Simulation summary

According to rVV10, Ga5In3Se5S3 (P3m1) (at 4 GPa) has a V/N of 23.8 Å³/atom.
According to DFT (PBEsol), Ti2NiAl3 (R-3m) has a V/N of 14.6 Å³/atom.
According to DFT (LDA), CdIn2F4 (I4/mmm) (+1.2% biaxial strain in the (001) plane) has a V/N of 15.9 Å³/atom.
According to DFT (r2SCAN), Al2BaS4 (I422) has a V/N of 25.7 Å³/atom.
Experiment gives SiC (24-layer polytype, R3m) at ambient pressure a volume of 10.37 Å³/atom (diffraction). According to hybrid DFT (HSE06), SiC (Imm2) (at 10 GPa) has a V/N of 10.3 Å³/atom.
At the r²SCAN+D4 level, GaAlCu2Se2Te2 (C2) shows a V/N of 24.2 Å³/atom.
At the DFT (r2SCAN) level, Mo2RuNi (I4/mmm) shows a V/N of 13.7 Å³/atom.
According to PBE0, ZnCu2SiSSe3 (Cm) (+0.8% biaxial strain in the (001) plane) has a V/N of 20.7 Å³/atom.
At the r²SCAN-L level, Co2PdSn4 (R-3m) shows a V/N of 19.1 Å³/atom.
According to PET-OMAD-S (machine-learned potential), VTa3Hf2C6 (P3m1) has a V/N of 11.0 Å³/atom.
At the hybrid DFT (HSE06) level, NaK2As (F-43m) shows a V/N of 29.0 Å³/atom.
According to AM05, antiperovskite SnSr3O (+0.8% uniaxial strain along [001]) has a V/N of 27.0 Å³/atom.
According to DFT (r2SCAN), AlGaInAs3 (P3m1) has a V/N of 24.6 Å³/atom.
At the DFT (r2SCAN) level, CaSr3S4 (Pm-3m) shows a V/N of 26.6 Å³/atom.
At the r²SCAN+D4 level, MgCd4O5 (I-4) shows a V/N of 15.1 Å³/atom.
At the MACE-MPA-0 (machine-learned potential) level, NiCu2I4 (I-42m) shows a V/N of 31.5 Å³/atom.
At the SevenNet-0 (machine-learned potential) level, SrSnO2 (Pmmn) shows a V/N of 22.8 Å³/atom.
According to vdW-DF-cx, Hf2CsN3 (P-3m1) has a V/N of 14.9 Å³/atom.
At the DFT (r2SCAN) level, Ga4Ti3HfSb4 (I4mm) shows a V/N of 19.8 Å³/atom.
According to vdW-DF-cx, TiGaAl (P4/nmm) has a V/N of 15.9 Å³/atom.
At the PET-MAD-S 1.6 (machine-learned potential) level, ZnCu2SiS2Te2 (C2) (-1.5% biaxial strain in the (001) plane) shows a V/N of 21.5 Å³/atom.
According to HSE12s, PtPd2Rh3O6 (C2/m) has a V/N of 11.7 Å³/atom.
According to DFT (r2SCAN), Ca3SeC3 (P-6m2) has a V/N of 19.0 Å³/atom.
According to DFT (PBEsol), CuPt-ordered AlGaAs2 (R3m) (+0.75% biaxial strain in the (0001) plane) has a V/N of 23.1 Å³/atom.
According to Stillinger-Weber (force field), Hg3CdSTe3 (Amm2) (+1.6% biaxial strain in the (001) plane) has a V/N of 31.8 Å³/atom.
At the MS0 level, CsCl-type FeSi (+1% biaxial strain in the (111) plane) shows a V/N of 10.2 Å³/atom.
According to DFT (r2SCAN), RbAsF4 (C2) has a V/N of 18.6 Å³/atom.
According to hybrid DFT (HSE06), MgHgZnSe3 (P3m1) (-2% biaxial strain in the (11-20) plane) has a V/N of 25.7 Å³/atom.
According to rVV10, AsF3 (Pna21) (at 1.5 GPa) has a V/N of 14.1 Å³/atom.
At the rVV10 level, Pb2Tl2S3 (C2/m) (+1% biaxial strain in the (001) plane) shows a V/N of 29.6 Å³/atom.
According to hybrid DFT (HSE06), NiZrTi2 (P4/mmm) has a V/N of 16.5 Å³/atom.
According to DFT (PBEsol), ZnPbO2 (Pnma) (at 8 GPa) has a V/N of 13.0 Å³/atom.